| formula | symmetry | system | functional | remark | theoretical band gap [eV] | measured |
|---|---|---|---|---|---|---|
| HfTaSi2C4(11-20) | P3m1, #156 | film 4.9 angstroms in thickness | GGA-PBEsol | - | 0.00 | - |
| MoCu(110) | P4/mmm, #123 | film 9.1 angstroms in thickness | HISS | - | 0.00 | - |
| CsLiCdO2(010) | P-1, #2 | film 16.9 angstroms in thickness | HSE06 | - | 2.62 | - |
| BaCaAsF | P4/nmm, #129 | - | HSE06 | - | 2.17 | - |
| SnGe4C2Si | I-4, #82 | - | HSE06 | - | 1.00 | - |
| Ti5NbAl6(001) | Immm, #71 | film 5.9 angstroms in thickness | HSEsol | - | 0.00 | - |
| Ti6IrNi | Pm-3 | - | GGA-PBEsol | - | 0.00 | - |
| Ca2Ni | Cmcm, #63 | - | HSE06 | - | 0.00 | - |
| MnRe3Al2 | Amm2 | - | PBEsol+DMFT | - | 0.00 | - |
| PdCu3Ga3(0001) | P63/m, #176 | film 4.2 angstroms in thickness | r²SCAN | - | 0.00 | - |
| CaMgGa2Al | - | (100) surface slab, roughly 11 Å in thickness, outermost Al sites occupied by Ge | r²SCAN | - | 0.00 | - |
| Ag8In(100) | I4/mmm, #139 | film 17.3 angstroms in thickness | HSEsol | - | 0.00 | - |
| MoNi4 | I4/m | - | HISS | - | 0.00 | band gap 0 eV (metallic, no gap) |
| BaSr5S2Te2Se2 | Pm, #6 | - | HSE06 | - | 2.65 | - |
| YCr2CoC | P4/mmm, #123 | - | r²SCAN | doubtful: the cell isn't fully relaxed | 0.00 | - |
| TiPd3(100) | I4/mmm, #139 | film 3.9 angstroms in thickness | r²SCAN | - | 0.00 | - |
| MgSn7O8 | Amm2 | sheet, 2 layers | sX-LDA | - | 1.86 | - |
| ScCuOS | P4/nmm | (100) surface, 12.6 Å film | HSE06 | - | 2.28 | - |
| YTeBr | Pmmn, #59 | - | HSE03 | - | 1.87 | - |
| BaSr3Ca4Bi4S2 | Amm2 | - | r²SCAN | - | 1.06 | - |
| NiSn6Bi(110) | C2/m, #12 | film 10.3 angstroms in thickness | SG4 | - | 0.00 | - |
| BeZn3S2Se2 | R3m, #160 | - | HSE03 | - | 2.69 | - |
| LaGa3(001) | C2/m, #12 | film 20.8 angstroms in thickness | HSEsol | - | 0.00 | - |
| FeCoHfSi2(100) | I-4m2, #119 | film 3.8 angstroms in thickness | r²SCAN | - | 0.00 | - |